Simulation summary

SnAl2Ag21 [Immm, #71] / PBEsol / enthalpy of formation: -0.04 eV per atom
chalcopyrite silver gallium telluride, Ru replacing Ag, on 1 of 8 sublattice sites / r2SCAN / a: 6.358 Å / cell length c: 12.02 Å / avg. dopant–NN distance (4 neighbors): 2.558 Å / per-atom volume change ΔV/V_0: -1.055 %
Nb2TaTiN4 [P4mm, #99], (110) face, 10.8 Å thin film / HSE06 / calculated energy gap: 0.00 eV
TiHf3O8 [P-43m, #215], neutral interstitial Hf, supercell of 24 atoms / HSE06 / greatest distance moved by any host atom: 0.147 Å
Ga8TeSe3S4 [Pm], P substituting for S (site 1 of 4), 1 in 8 / rVV10 / substitution energy: 1.51 eV
YVO4 [I41/amd], Re substituting for Y, 1 in 8 / HSE06 (remark: doubtful) / calculated widest gap in the density of states around E_F: 2.404 eV [observed: undoped YVO4 (zircon, I41/amd): band gap 3.8 eV (single crystal, optical absorption and reflectance)]
RhZr6Sb2 [P31m, #157], neutral missing Zr atom (13-fold site), vs. pure elements, 27 atoms/cell / PET-OMat-S (machine-learned potential) / defect formation enthalpy ΔH_f: 2.48 eV
InAuCu3Sb [R3m, #160] / r2SCAN (remark: doubtful: the cell and its end members may not have kept one structure) / ΔH_mix relative to Cu4InSb (F-43m) and Au4InSb (F-43m): -16.08 meV/atom
PdNi5Co2 [Pm, #6] / PBEsol / total magnetic moment per atom: 0.86 μ_B/atom
Sc4TaP4N [Immm] / r2SCAN / mean P–neighbor distance (6 nearest neighbors): 2.592 Å
Ga2ZnCo3 [P4/mmm, #123] / r2SCAN+rVV10 / V/N: 11.3 A^3/atom
Ga4Cu2YCa [Amm2, #38], (110) face, 8.9 Å thin film / LDA / work function: 3.23 eV